Calculated properties

compound  space group  method  mean atomic volume [Å^3/atom]  observed
Au$_{2}$AgK$_{2}$  Imm2  r²SCAN+rVV10  26.7  -
In$_{4}$Li$_{4}$Na$_{12}$GeTe$_{12}$  I23  HSE06  29.8  -
FeAsO$_{4}$  Cmmm  r²SCAN+U  9.9  FeAsO4 (P21/c): volume = 12.36 Å³/atom (diffraction)
Mg4CdZnSbAs3  P3m1  r2SCAN  21.9  -
GaCuSi$_{2}$P$_{4}$  I-42m  HSE06+D3  17.8  -
SnBi$_{2}$S$_{4}$  Pnma  SCAN  25.9  -
Sn$_{2}$MoNb$_{4}$Ti  R3m  r2SCAN  18.2  -
SmKO$_{2}$  I4$_{1}$/amd  r²SCAN+rVV10  16.3  -
Ba4MgTiNb2O12  R-3m  r2SCAN  13.5  -
In$_{2}$PdRhMg$_{2}$  P-4m2  r2SCAN  20.7  -
VF$_{2}$  P4$_{2}$/mnm  r²SCAN+U  12.5  volume = 12.44 Å³/atom (diffraction)
CsCuSe4  P212121  r²SCAN+rVV10  30.2  -
HfTe  P4/nmm  r²SCAN+D4  25.2  -
LuCuO3  Pnma  r²SCAN+U  10.9  -
Nd4Zn12PbSnGe4  Pmm2  r2SCAN  19.7  -
ordered Cd$_{0.5}$Zn$_{0.5}$Sb$_{0.5}$As$_{0.5}$  P2$_{1}$2$_{1}$2$_{1}$  r2SCAN  26.2  -
Cu$_{6}$RhMg$_{4}$Si$_{6}$  Im-3m  PBEsol  14.1  -
Na4WO5  P-1  r2SCAN  11.8  -
Na3In2Hf4N8F  R-3m  HSE06  13.3  -
Th3SnO8  P2/c  r2SCAN  14.2  -
YNa$_{2}$O$_{2}$  P-3m1  r²SCAN+rVV10  17.6  -
Hf2CdN  P63/mmc  r2SCAN  16.8  -
Li3O(NO3)  P63/mmc  r²SCAN+rVV10  10.0  -
Mo$_{2}$CuNaN$_{4}$  R-3m  r²SCAN+rVV10  11.0  -
NiCoB  Fmmm  r2SCAN  8.6  -
InI  Cmcm  r²SCAN+rVV10  36.0  volume = 37.35 Å³/atom (diffraction)
SnIr$_{3}$Fe$_{2}$  Cmmm  r2SCAN  14.6  -
Cd$_{3}$Sr$_{3}$Sb$_{4}$  I-43d  r²SCANh  29.9  -
TaHfCP  Pm  r2SCAN  14.2  -
InNiSc$_{2}$  Fm-3m  PBEsol  18.6  -
AgNb$_{3}$  Cmmm  r2SCAN  17.8  -
NaLi3CaC18As  P3m1  r2SCAN  10.6  -